DFT results

| compound | symmetry | system | method | remark | result | expt. |
|---|---|---|---|---|---|---|
| Sn2GeC | P-4m2 | -1% biaxial strain in the (001) plane | r2SCAN | doubtful | density of states within about 0.2 eV of the Fermi level 0.109 states/eV per atom | - |
| RuCoAl2 | I41/amd | - | MACE-MPA-0 (machine-learned potential) | - | volume 13 Å³/atom | - |
| B2 TiRu | Pm-3m | - | SevenNet-0 (machine-learned potential) | - | energy of formation -0.8 eV/atom | formation enthalpy = -154 kJ/mol, or -0.7981 eV/atom (calorimetry) |
| rock-salt indium mononitride | Fm-3m | - | LDA | - | volume 12 Å³/atom | InN (P63mc): volume = 15.39 Å³/atom (diffraction) |
| MgO | - | sheet | PBE | doubtful | ionization energy 4.9 eV | - |
| Si2GeC | P-4m2 | uniaxial strain ε = -1.6% along [110] | PBE | - | density of states within about 0.2 eV of the Fermi level 0.208 states/eV per atom; mean Fermi velocity 5.075 10⁵ m/s; energy relative to the unstrained cell 1.814 meV/atom; uniaxial stress, positive in tension -2.325 GPa | - |
| hafnium(IV) chloride | P2/c | uniaxial strain ε = -3% along [001] | PBE+D3(BJ) | doubtful | mean electron mass 2.60 m_e | - |
| Mg2AsCl | R3m | - | PBE+D3(BJ) | - | lowest optical phonon at the zone centre (negative if imaginary) 60.08 cm⁻¹ | - |
| K4BiAsO5 | Amm2 | - | MACE-MPA-0 (machine-learned potential) | - | lowest optical phonon at the zone centre (negative if imaginary) -54.66 cm⁻¹ | - |
| MgS | P63mc | - | mBJ | - | mean electron mass 0.34 m_e | - |
| ZrSi2C3 | I-4m2 | - | PBEsol | doubtful: the gap is so narrow that the bands may be inverted | hole mass (harmonic mean over directions) 0.903 m_e | - |
| ErNiSi3 | Cmmm | - | PBE | - | lattice constant a 3.909 Å; lattice constant b 20.99 Å; lattice constant c 3.934 Å | a = 3.915, b = 20.948, c = 3.931 Å (295 K, diffraction, on the paper's own axes) |
| IrPd2NiGe2 | P-4m2 | uniaxial strain ε = -1.6% along [001] | PBE | - | mean transverse strain 0.652 % | - |
| LiAuH2O2 | Pm | - | PBEsol | - | mean distance from the Li site to its 8 nearest neighbours 2.333 Å | - |
| Sc2SeTe2 | - | 2D sheet | LDA | doubtful | electron affinity 5.0 eV | - |
| Sr2PtWO6 | I4/m | - | MACE-MPA-0 (machine-learned potential) | - | lowest optical phonon at the zone centre (negative if imaginary) -126.3 cm⁻¹ | - |
| silicon(IV) oxide | P6222 | ε_biax = -1.2% in the (10-10) plane | WC | doubtful | hole mass (harmonic mean over directions) 2.801 m_e | - |
| InAl2As3 | P3m1 | - | rVV10 | doubtful | density of states within about 0.2 eV of the Fermi level 0.413 states/eV per atom | - |
| BaPbHf2O6 | P4/mmm | ε_biax = -2.4% in the (001) plane | r2SCAN+SOC | - | theoretical smallest direct gap 3.038 eV | - |
| SiGe5 | I-4m2 | under an applied pressure of 4.5 GPa | GFN1-xTB (tight binding) | doubtful: the gap is so narrow that the bands may be crossed or inverted | theoretical band gap 0.1 eV | - |
| CoZnTe2 | P-3m1 | uniaxial strain ε = -1.5% along [11-20] | PBEsol | - | density of states within about 0.2 eV of the Fermi level 0.694 states/eV per atom; mean Fermi velocity 4.389 10⁵ m/s; energy relative to the unstrained cell 1.136 meV/atom; uniaxial stress, positive in tension -1.118 GPa | - |
| ScAlN2 | P3m1 | - | PBE0 | - | theoretical band gap 5.0 eV | - |
| C15 ScAl2 | Fd-3m | - | PBEsol | - | density of states within about 0.2 eV of the Fermi level 0.604 states/eV per atom | - |
| PtFe | R-3m | - | EAM (force field) | - | volume 13 Å³/atom | PtFe (P4/mmm): volume = 13.80 Å³/atom (diffraction) |
| Bi7As3 | Cm | ε_biax = -2% in the (010) plane | LDA | - | volume 29 Å³/atom | - |
| palmierite-type Ba3Nb2O8 | R-3m | sheared by +5.4% between the [0001] and [1-100] axes | PBEsol | - | theoretical band gap 4.5 eV | - |
| Ca2WMoO8 | C2 | - | PBE | doubtful | mean electron mass 4.23 m_e | - |
| TaNbO4 | P-421m | - | PET-OMat-S (machine-learned potential) | - | elastic constant C44 64.25 GPa; Poisson's ratio (Hill average) 0.351; longitudinal speed of sound in a polycrystal 6.529 km/s; transverse speed of sound in a polycrystal 3.125 km/s; elastic Debye temperature 455.5 K | - |
| CoZnCr4O8 | F-43m | - | HSE06 | - | net moment 1.1 μB/atom | - |
| PbSrNb2O6 | P4/mmm | ε_biax = +2.4% in the (001) plane | r2SCAN | - | lattice constant a 4.140 Å; lattice constant c 7.998 Å; density 6.986 g/cm³; mean distance to the nearest neighbour 2.201 Å; shortest distance from Pb to its first shell of neighbours 2.904 Å; longest distance from Pb to its first shell of neighbours 2.927 Å | - |
| TaNbCN | P3m1 | ε_biax = -1.2% in the (11-20) plane | PBEsol | - | theoretical band gap 0.0 eV | - |
| potassium zinc trifluoride fluoroperovskite | - | - | r2SCAN+D4 | - | mean electron mass 0.46 m_e | - |